We ran PET-MAD-S 1.6+D3(BJ) (machine-learned potential) on HfZrS2Se2 [Cm] (+2% uniaxial strain along [010]) (remark: without LO-TO splitting) and found that its highest Γ-point phonon frequency is 297 cm^-1.
We ran PBEsol on Rb2InBiCl6 [R3] (remark: without LO-TO splitting) and found that its highest Γ-point phonon frequency is 237 cm^-1.
We ran LDA on CuAlSeTe [I2_12_12_1] and found that its calculated E_gap is 0.70 eV.
We ran PET-OMat-S (machine-learned potential) on MnFe2ZnN [P4/mmm] and found that its bulk modulus B is 97 GPa.
We ran evGW@r2SCAN on Li2NaInCl6 [R3] (-2.4% biaxial strain in the (10-10) plane, other dimensions held) and found that its calculated E_g^dir is 7.374 eV.
When scheelite-type scandium orthovanadate [I4_1/a] (-0.75% biaxial strain in the (001) plane) is calculated with MS-B86bl, the strain energy per atom is 1.562 meV/atom and the half-trace of the in-plane stress tensor (compression negative) is -2.568 GPa.
We ran HSE03 on Bi4Se3O4 [Amm2] and found that its calculated E_gap is 1.08 eV.
We ran PET-MAD-S 1.6+D3(BJ) (machine-learned potential) on CsRb2Ir3S6 [Cm] and found that its lowest optical phonon frequency at Γ (imaginary shown as negative) is 71.90 cm^-1.
We ran HSEsol on Sc2MgZn [P4/mmm] (remark: doubtful) and found that its avg. Fermi velocity v_F is 3.402 10⁵ m/s.
When ZrTiBr8 [P2] is calculated with r2SCAN+D3(BJ)-ATM, the formation energy from the elements is -1.69 eV per atom.
When scheelite-type BaMoO4 [I41/a] is calculated with MS-PBEl, the mean atomic volume is 17.4 Å^3/atom. When BaMoO4 (I41/a) is measured, the volume is 16.67 Å³/atom (298 K, diffraction).
When h-boron nitride [P6_3/mmc] (+3% shear strain between [11-20] and [1-100]) is calculated with HSE06, the calculated E_gap is 5.40 eV. When unstrained BN (h-BN, P63/mmc) is measured, the band gap is 5.97 eV (approximate).
We ran N12-SX on 1T-titanium(IV) selenide (+1.2% uniaxial strain along [11-20]) and found that its electronic DOS in a window of about ±0.2 eV centered on the Fermi energy is 0.086 states/eV per atom.
We ran r²SCAN on AlSc2Zr [P4/mmm] and found that its electronic DOS in a window of about ±0.2 eV centered on the Fermi energy is 0.816 states/eV per atom, its avg. Fermi velocity v_F is 3.098 10⁵ m/s, its unscreened plasma energy averaged over polarisation directions is 3.738 eV, its bare in-plane plasma frequency ω_p,ab is 4.133 eV, its intraband plasma energy for polarisation parallel to the c axis is 2.785 eV and its mean ρ_0 × λ over crystal directions is 14.10 10⁻¹⁶ Ω m².
We ran PBEsol on TiAl2 [Cmmm] (+4.5% shear strain between [100] and [001]) and found that its lowest optical phonon frequency at Γ (imaginary shown as negative) is 217.9 cm^-1.
We ran MACE-MPA-0 (machine-learned potential) on Cs2TlInO4 [P2/m] and found that its Debye temperature derived from elastic moduli is 252.7 K.
We ran LDA on LaZnSi [I4_1md] and found that its formation energy from the elements is -0.64 eV per atom.
When B27 titanium monosilicide (+1% biaxial strain in the (001) plane) is calculated with PBEsol, the room-temperature resistivity is 20.7 μΩ·cm. Measurements on unstrained TiSi (orthorhombic, Pnma) find a resistivity of 63 μΩ cm.
When Cr5S4 [I4/m] is calculated with r²SCAN (remark: not the ground state; doubtful), the total magnetic moment per atom is 1.47 μ_B/atom.
We ran HLE17 on KMg4SbBi2 [P4/mmm] and found that its conduction-band effective mass is 0.30 m_e.
When BaMgRh2N2 [P4/mmm] is calculated with HSE12s, the calculated E_gap is 0.00 eV.
We ran HSE06 on InGa2As3 [P63mc] and found that its calculated E_gap is 0.66 eV.
When Bi2InSbSe6 [Pm] is calculated with HSE06, the formation energy from the elements is -0.38 eV per atom.
We ran PBEsol on HSE06 bands with spin–orbit coupling on zincblende SiGe (+1.5% shear strain between [001] and [110]) and found that its isotropic average of the electron mobility at room temperature is 815.4 cm²/Vs and its hole mobility μ_h at room temperature (averaged over directions) is 2737 cm²/Vs.